Simulation summary

CrMo2NbN4 (P2/m), (100) biaxial strain, ε = +1.5%
functional: DFT (PBE)
a-axis length: 4.875 Å
lattice constant b: 2.908 Å
c-axis lattice parameter: 5.671 Å
ρ: 8.116 g cm⁻³
mean NN distance: 2.145 Å
shortest center-to-vertex distance in the Cr coordination polyhedron: 2.120 Å

AlScY2O6 (P4/mmm)
functional: DFT (PBEsol)
remark: without LO-TO splitting
highest Γ-point phonon frequency: 844 1/cm

WSiO4 (I-4m2)
functional: DFT (PBEsol)
ρ: 7.110 g cm⁻³
mean NN distance: 1.822 Å
a-axis length: 3.653 Å
c-axis lattice parameter: 9.656 Å
mean distance d_avg of the 6 nearest atoms from the W site: 1.993 Å

Mo2WNb2 (R-3m), (0001) biaxial strain, ε = -2%
functional: DFT (PBEsol)
volume per atom: 15.9 Å^3/atom

Ni2PAsSe6 (Cm), -3.6% biaxial strain in the (001) plane
functional: rev-vdW-DF2
distance from P to its farthest first-shell neighbor: 2.518 Å
out-of-plane strain normal to (001): 2.572 %

Ti3VSi8 (Amm2)
functional: DFT (r2SCAN)
volume per atom: 13.8 Å^3/atom

Ti2HfBa3O9 (P4mm), -1% [001] uniaxial strain
functional: r²SCANh
theoretical electronic band gap: 2.96 eV

InAlAsSb (Pmm2), -1% biaxial strain in the (001) plane
functional: DFT (PBEsol)
energy relative to the unstrained structure: 1.387 meV atom⁻¹
direction-averaged in-plane stress σ_ip (positive for tension): -0.780 GPa

potassium hexachloromolybdate(IV) (Fm-3m), +2.25% biaxial (111) strain at constant perpendicular cell length
functional: DFT (PBEsol)
theoretical electronic band gap: 0.00 eV

Ni2Co2GeSi3 (Pm)
functional: DFT (r2SCAN)
remark: doubtful: it includes the strain energy of another functional's geometry
E_form: -0.38 eV/atom

ZrNbC2 (P3m1)
functional: DFT (PBEsol)
volume per atom: 13.6 Å^3/atom

manganese(II) sulfide (Cmc21)
functional: MACE-MPA-0 (machine-learned potential)
volume per atom: 23.0 Å^3/atom
measured: MnS (F-43m): volume = 21.95 Å³/atom (diffraction)

Cd2In2O5 (P63/mmc), on the lattice of Mg2In2O5
functional: DFT (PBE)
mean NN distance: 2.083 Å
mean distance d_avg of the 4 nearest atoms from the Cd site: 2.110 Å

Ti3Hf2N5 (I4/mmm), +0.75% [100] uniaxial strain
functional: DFT (r2SCAN)
theoretical electronic band gap: 0.00 eV

InAlAsBi (P3m1), using the InAlAsSb cell parameters
functional: DFT (LDA)
theoretical electronic band gap: 0.00 eV

PtCo (Pm-3m)
functional: WC
remark: without LO-TO splitting
highest Γ-point phonon frequency: 205 1/cm